Calculated properties

We ran SCAN on Hg₂Cd (space group I4/mmm, tetragonal) and found that its mean density of states in a window of roughly ±0.2 eV centred on EF is 0.270 states/eV per atom.

We ran r2SCAN+rVV10 on IrPt₂NiSi₂ (space group R3̄m, rhombohedral) and found that its mean density of states in a window of roughly ±0.2 eV centred on EF is 0.560 states/eV per atom.

When manganous sulfide (space group Fm3̄m, cubic) is calculated with DFT-PBE (remark: not the ground state), the mean density of states in a window of roughly ±0.2 eV centred on EF is 0.614 states/eV per atom, the Fermi-surface average of vF is 5.732 10⁵ m/s, the spin polarization near the Fermi level is -19.68 % and the largest single-site spin moment (m_max) is 3.900 μ_B. In experiments on it, the ordered moment is 4.54 μB (for Mn, at 4.2 K, by neutron diffraction).

When CdCuO₂ (space group P2₁/m, monoclinic) is calculated with rSCAN, the mean density of states in a window of roughly ±0.2 eV centred on EF is 0.181 states/eV per atom.

When MgSn₃ (space group P6₃/mmc, hexagonal) (cell parameters taken from ZnSn₃) is calculated with DFT-PBEsol (remark: doubtful: the k-mesh, or the interpolation on it, may be too coarse), the mean density of states in a window of roughly ±0.2 eV centred on EF is 0.524 states/eV per atom.

We ran PBE+D3(BJ) on SnSeTe (space group P3̄m1, trigonal) (cell parameters taken from WSeTe) and found that its mean density of states in a window of roughly ±0.2 eV centred on EF is 0.563 states/eV per atom.

We ran DFT-PBE on IrPt3Si4 (space group Pm) (-3% uniaxial strain along [001]) and found that its mean density of states in a window of roughly ±0.2 eV centred on EF is 0.232 states/eV per atom, its strain energy is 9.325 meV per atom and its stress along the uniaxial loading direction (positive for tension) is -6.487 GPa.

We ran WC on La₂AlRuO₆ (space group P4/mmm, tetragonal) (under 6 GPa pressure) and found that its mean density of states in a window of roughly ±0.2 eV centred on EF is 0.336 states/eV per atom.